Within GGA-PBE, a 2D sheet of SnHgTeSe (in-plane uniaxial ε = +1.5%, ⊥ shortest lattice translation) is found to have an a of 5.883 Å, a unit-cell edge length b of 6.079 Å, a mean NN distance of 2.893 Å, a thickness between the outermost atoms of 3.694 Å, a smallest first-neighbour distance of selenium of 2.703 Å and a longest Se bond length in the first coordination shell of 3.056 Å.
Within GGA-PBE, tetragonal BaSnO2 in P4mm (biaxially strained by -0.75% in the (001) plane) (remark: doubtful) is found to have an a of 4.241 Å and a unit cell dimension c of 4.331 Å.
Within PBE+U, tetragonal CoNiF4 in I4/mcm is found to have an a of 5.077 Å and a unit cell dimension c of 10.08 Å.
Within GGA-PBE, orthorhombic Mn3CoNi2P3 in Amm2 is found to have an a of 3.460 Å, a unit-cell edge length b of 10.19 Å, a unit cell dimension c of 5.847 Å, a calculated density of 6.994 g/cm3 and a mean NN distance of 2.254 Å.
Within GGA-PBEsol, orthorhombic Fe2RhCo in Cmmm (remark: doubtful) is found to have an a of 5.772 Å and a unit cell dimension c of 2.890 Å.
rhombohedral InGaSeTe in R3m (biaxially strained by -2% in the (0001) plane) was studied in PBE+D3(BJ), where its a equals 3.970 Å, its unit cell dimension c equals 25.41 Å, its calculated density equals 5.619 g/cm3, its mean NN distance equals 2.622 Å, its smallest first-neighbour distance of tellurium equals 2.786 Å and its longest Te bond length in the first coordination shell equals 2.786 Å.
Pt10Zn3Sn3 in Amm2 (+1.2% biaxial strain in the (100) plane) was studied in GGA-PBEsol, where its a equals 7.949 Å, its unit-cell edge length b equals 7.776 Å, its unit cell dimension c equals 8.177 Å, its calculated density equals 16.45 g/cm3, its mean NN distance equals 2.685 Å and its smallest first-neighbour distance of zinc equals 2.625 Å.
Within PBE+D3(BJ), rhombohedral SnBi2P2I2 in R3m is found to have an a of 3.950 Å, a unit cell dimension c of 44.36 Å, a calculated density of 7.085 g/cm3, a mean NN distance of 2.926 Å, a smallest first-neighbour distance of bismuth of 2.703 Å and a longest Bi bond length in the first coordination shell of 3.347 Å.
rhombohedral Hf2Zr2C3N in R-3m was studied in GGA-PBE, where its a equals 3.293 Å, its unit cell dimension c equals 32.18 Å, its calculated density equals 9.714 g/cm3, its mean NN distance equals 2.308 Å, its smallest first-neighbour distance of hafnium equals 2.313 Å and its longest Hf bond length in the first coordination shell equals 2.350 Å.
monoclinic NiAl5 in C2/m (uniaxial [100] strain of -4.5%) was studied in GGA-PBE, where its a equals 13.49 Å, its unit-cell edge length b equals 2.926 Å, its unit cell dimension c equals 4.785 Å, its calculated density equals 3.607 g/cm3, its mean NN distance equals 2.615 Å and its smallest first-neighbour distance of aluminum equals 2.578 Å.
trigonal LiPdCrF6 in P-31c was studied in PBE+U, where its a equals 5.168 Å and its unit cell dimension c equals 9.346 Å.
tetragonal Ag2InN2I in I-4m2 (biaxially strained by +0.5% in the (001) plane) was studied in GGA-PBEsol, where its a equals 4.278 Å, its unit cell dimension c equals 11.36 Å, its calculated density equals 7.757 g/cm3, its mean NN distance equals 2.348 Å, its smallest first-neighbour distance of iodine equals 3.025 Å and its longest I bond length in the first coordination shell equals 3.025 Å.
trigonal In2AlP3 in P3m1 was studied in GGA-PBEsol, where its a equals 4.058 Å, its unit cell dimension c equals 9.952 Å, its calculated density equals 4.090 g/cm3 and its mean NN distance equals 2.449 Å.
Within r²SCAN+D3(BJ), Re4S5SeTe2 in P3m1 (at 2 GPa) is found to have an a of 3.227 Å, a calculated density of 9.127 g/cm3, a mean NN distance of 2.445 Å and an average Re-site bond length (6 nearest neighbors) of 2.488 Å.
HfSSe in P3m1 (-1% biaxial strain in the (0001) plane) was studied in PBE+D3(BJ), where its a equals 3.619 Å, its unit cell dimension c equals 5.947 Å, its calculated density equals 7.126 g/cm3, its mean NN distance equals 2.571 Å, its smallest first-neighbour distance of hafnium equals 2.527 Å and its longest Hf bond length in the first coordination shell equals 2.660 Å.
Experiment gives NaAsF6 (R-3) a = 5.336, c = 13.979 Å (powder XRD). alpha-NaAsF6 was studied in GGA-PBE (remark: doubtful), where its a equals 7.639 Å, its unit cell dimension c equals 6.623 Å and its average Na-site bond length (12 nearest neighbors) equals 2.830 Å.
In experiments on unstrained Ta2O5 (orthorhombic), the density is 8.02 g/cm³ (theoretical density). orthorhombic Ta2O5 in Pmm2 (biaxially strained by -1% in the (001) plane) was studied in r2SCAN meta-GGA, where its a equals 3.801 Å, its unit-cell edge length b equals 7.261 Å, its unit cell dimension c equals 6.240 Å, its calculated density equals 8.523 g/cm3, its mean NN distance equals 1.926 Å and its smallest first-neighbour distance of oxygen equals 1.914 Å.
monoclinic Sn2Si3 in Cm (biaxially strained by +2% in the (001) plane) was studied in GGA-PBEsol, where its a equals 21.95 Å, its unit-cell edge length b equals 4.236 Å, its unit cell dimension c equals 5.789 Å, its calculated density equals 4.124 g/cm3, its mean NN distance equals 2.482 Å and its smallest first-neighbour distance of tin equals 2.588 Å.
cubic FePtNi6 in Fm-3m (uniaxial [111] strain of -4.5%) was studied in GGA-PBEsol, where its a equals 7.057 Å, its calculated density equals 11.42 g/cm3, its mean NN distance equals 2.447 Å, its smallest first-neighbour distance of nickel equals 2.447 Å, its longest Ni bond length in the first coordination shell equals 2.543 Å and its mean transverse strain ε_trans equals 1.295 %.
Cu2PbGeSe4 in I-4 (-3% biaxial strain in the (001) plane) was studied in GGA-PBE, where its a equals 5.718 Å, its unit cell dimension c equals 12.54 Å, its calculated density equals 5.855 g/cm3, its mean NN distance equals 2.513 Å, its smallest first-neighbour distance of copper equals 2.467 Å and its longest Cu bond length in the first coordination shell equals 2.468 Å.
Within GGA-PBE, rhombohedral BaHfO2 in R3m is found to have an a of 3.705 Å, a unit cell dimension c of 20.69 Å, a calculated density of 7.043 g/cm3 and a mean NN distance of 2.167 Å.
orthorhombic Ca2CoNi2Ge2 in Pmma was studied in GGA-PBE, where its a equals 8.924 Å, its unit-cell edge length b equals 4.015 Å and its unit cell dimension c equals 7.060 Å.
Experimentally, Sr3CrN3 (P63/m) has a = 7.724, c = 5.249 Å (single crystal, single-crystal X-ray diffraction). Sr3CrN3 in P63/m was studied in GGA-PBE, where its a equals 7.826 Å, its unit cell dimension c equals 5.253 Å, its calculated density equals 4.254 g/cm3, its mean NN distance equals 2.136 Å, its smallest first-neighbour distance of nitrogen equals 1.727 Å and its longest N bond length in the first coordination shell equals 1.727 Å.
orthorhombic Pb2SnSSe2 in Immm was studied in GGA-PBEsol, where its a equals 4.223 Å, its unit-cell edge length b equals 6.002 Å, its unit cell dimension c equals 12.71 Å, its calculated density equals 7.457 g/cm3, its mean NN distance equals 2.954 Å and its smallest first-neighbour distance of selenium equals 2.966 Å.
Within r2SCAN meta-GGA, LuPb2VO6 in P4/mmm is found to have an a of 4.127 Å, a unit cell dimension c of 7.940 Å, a calculated density of 9.039 g/cm3 and a mean NN distance of 2.133 Å.
Within PBE+D3(BJ), Cd2AsI in P3m1 is found to have an a of 4.498 Å, a unit cell dimension c of 7.570 Å, a calculated density of 5.342 g/cm3 and a mean NN distance of 2.680 Å.
trigonal InGa3Se4 in P3m1 (biaxially strained by -2% in the (0001) plane) was studied in PBE+D3(BJ), where its a equals 3.760 Å, its unit cell dimension c equals 16.27 Å, its calculated density equals 5.334 g/cm3, its mean NN distance equals 2.502 Å, its smallest first-neighbour distance of gallium equals 2.450 Å and its longest Ga bond length in the first coordination shell equals 2.609 Å.
Experimentally, YS (Fm-3m) has a = 5.496 Å (cubic) and a density of 4.83 g/cm³. NaCl-type YS was studied in GGA-PBE, where its a equals 5.528 Å, its calculated density equals 4.758 g/cm3 and its mean NN distance equals 2.764 Å.
NbTi5C2N2 in C2 (-2% biaxial strain in the (001) plane) was studied in r2SCAN meta-GGA, where its a equals 8.924 Å, its unit-cell edge length b equals 5.185 Å, its unit cell dimension c equals 5.786 Å, its calculated density equals 5.574 g/cm3, its mean NN distance equals 2.082 Å and its smallest first-neighbour distance of nitrogen equals 2.072 Å.
monoclinic YSc2Ga3N6 in C2 (biaxially strained by +0.5% in the (010) plane) was studied in GGA-PBEsol, where its a equals 5.544 Å, its unit-cell edge length b equals 9.264 Å, its unit cell dimension c equals 5.517 Å, its calculated density equals 5.929 g/cm3, its mean NN distance equals 2.128 Å and its smallest first-neighbour distance of nitrogen equals 2.053 Å.
Within GGA-PBEsol, monoclinic SnSiO4 in C2/m (biaxially strained by -1% in the (100) plane) is found to have an a of 12.14 Å, a unit-cell edge length b of 5.747 Å, a unit cell dimension c of 8.050 Å, a calculated density of 3.081 g/cm3, a mean NN distance of 1.695 Å and a smallest first-neighbour distance of tin of 1.914 Å.
orthorhombic GeSi2O6 in C222 (at 4 GPa) was studied in GGA-PBE, where its a equals 5.147 Å, its unit-cell edge length b equals 8.965 Å, its unit cell dimension c equals 5.694 Å, its calculated density equals 2.841 g/cm3 and its mean NN distance equals 1.636 Å.